Simulation summary

Task: estimate the PBE0 result for ordered Hf0.25Zr0.5Ti0.25O2 (No. 3) (P2 order with 75% unlike pairs) (remark: doubtful: it includes the strain energy of another functional's geometry).
Answer: energy measured from that of the C222 ordering with an unlike-pair fraction of 100% 0.325 meV/atom

Task: estimate the LDA result for wurtzite ZnSe (No. 186) (+2.4% biaxial strain in the (10-10) plane).
Answer: frequency of the lowest Γ-point optical mode (negative values denote imaginary frequencies) 55.75 cm^-1

Q: What does PBE give for ZnSc2Se4 (No. 121)?
A: The directionally averaged hole effective mass (harmonic mean) is 2.070 m_0.

Q: What does revPBE+D3(BJ) give for Mg5ZnO6 (No. 12) (-0.75% biaxial strain in the (010) plane) (remark: doubtful)?
A: The directionally averaged hole effective mass (harmonic mean) is 2.144 m_0.

Q: What does LDA give for ordered Si0.5Sn0.5 (No. 156)?
A: The DOS at EF is 0.196 states/eV per atom.

Task: estimate the rev-vdW-DF2 result for WSiC2 (No. 156) (P3m1 order with 12% unlike pairs) (remark: doubtful: it includes the strain energy of another functional's geometry).
Answer: energy relative to the P63mc ordering -138.2 meV/atom

Task: estimate the PET-OMAD-S (machine-learned potential) result for Sn2Si4C5Ge (No. 6).
Answer: frequency of the lowest Γ-point optical mode (negative values denote imaginary frequencies) 81.04 cm^-1

Task: estimate the LDA result for Bi3Sb (Pm) (remark: doubtful).
Answer: Hill shear modulus 15.26 GPa, Hill-averaged Young's modulus 40.77 GPa, Poisson's ratio from the Hill-averaged bulk and shear moduli 0.336, aggregate compressional wave velocity VP 2.566 km/s, speed of sound (shear waves, polycrystal) 1.276 km/s and Debye temperature from elastic wave velocities 132.7 K

Measurements on PbZrO3 (Pbam) find a volume of 14.25 Å³/atom (300 K, diffraction).
Task: estimate the LDA result for cubic PbZrO3 (No. 221).
Answer: cell volume per atom 14 A^3/atom

Q: What does AM05 give for CoNi3Al4 (Im-3m) (+1% biaxial strain in the (001) plane)?
A: The near-Fermi-level density of states (DOS, window half-width ≈ 0.2 eV) is 0.600 states/eV per atom, the spin polarisation near the Fermi level is -15.44 % and the maximum atom-resolved spin moment is 0.430 μ_B.

Task: estimate the PBEsol result for Cu3InAlO6 (R3m).
Answer: theoretical VBM–CBM gap 0.0 eV

Q: What does PBE+D3 give for RbC8 (P6/mmm) (+2% biaxial strain in the (0001) plane, other dimensions held) (remark: doubtful)?
A: The strain energy Es is 21.10 meV/atom.